DFT results

Within rVV10, C₂₈H₂₂O₂S₄ (P2₁/c) (remark: without LO-TO splitting) is found to have a maximum zone-center phonon frequency (no LO-TO splitting) of 3158 1/cm.
the Mn-In-Al compound MnIn₂Al₆ (P-62c) was studied in DFT (PBEsol), where its calculated band-gap energy equals 0.00 eV.
barium iridium oxide (Ba₂IrO₆) (Fm-3m) (+3% (110) biaxial strain) was studied in HISS (remark: doubtful: the cell isn't fully relaxed), where its atomic volume equals 15.5 Å^3/atom.
Within AM05, CdAl2O4 (P21/m) is found to have an electron effective mass m* of 0.35 m0.
Within r2SCAN meta-GGA, cadmium zinc oxide (CdZn₂O₃) (P3m1) (+0.75% (10-10) biaxial strain) is found to have an atomic volume of 13.3 Å^3/atom.
Within MACE-MPA-0 (machine-learned potential), Y2PbSi (Amm2) (on the lattice of Y2SiGe) is found to have a bulk elastic modulus of 123 GPa.
Al₄InAsPSb₃ (Cm) was studied in MS2, where its calculated band-gap energy equals 1.05 eV.
Within PET-OMat-S (machine-learned potential), Hg₅Cd₃Se₄Te₄ (R3m) is found to have a lowest zone-center optical phonon frequency (negative if imaginary) of 12.57 1/cm.
Within DFT (PBEsol), the Ni-Au-Zn compound Ni₂AuZn (I4/mmm) (-1.5% (001) biaxial strain) is found to have an atomic volume of 12.6 Å^3/atom.
Within PET-OMAD-S (machine-learned potential), güggenite (Cu₂MgO₃) (under uniaxial strain of +0.5% in the [100] direction) is found to have an atomic volume of 9.9 Å^3/atom. Experiment gives unstrained Cu2MgO3 (Pmmn) a volume of 9.94 Å³/atom (diffraction).
potassium lithium zinc oxide (KLiZn₃O₄) (Cm) (+1% (001) biaxial strain) was studied in DFT (PBEsol), where its electron effective mass m* equals 0.28 m0.
aluminum gallium oxide (AlGaO₃) (C2/c) (-1.6% (001) biaxial strain) was studied in r2SCAN meta-GGA, where its electron effective mass m* equals 0.36 m0.
Within r2SCAN meta-GGA, TaCuAl (Imma) (remark: doubtful: two programs disagree under PBEsol) is found to have a mean density of states in a window of roughly ±0.2 eV centred on EF of 0.487 states/eV per atom.
Within r2SCAN+D3(BJ), C2H6Zn (P21/c) (at 8 GPa) (remark: without LO-TO splitting) is found to have a maximum zone-center phonon frequency (no LO-TO splitting) of 3197 1/cm.
Within DFT (PBEsol), potassium niobium sulfide (KNbS₃) (Amm2) (under uniaxial strain of -1.2% in the [001] direction) is found to have a unit-cell parameter a of 4.656 Å, a unit-cell edge length b of 6.909 Å, a lattice parameter c of 7.088 Å, a calculated density of 3.324 g/cm³, a mean NN distance of 2.474 Å and a longest Nb bond length in the first coordination shell of 2.428 Å.
Within HISS, the Cu-Ga compound Cu₃Ga (Fm-3m) is found to have a calculated band-gap energy of 0.00 eV.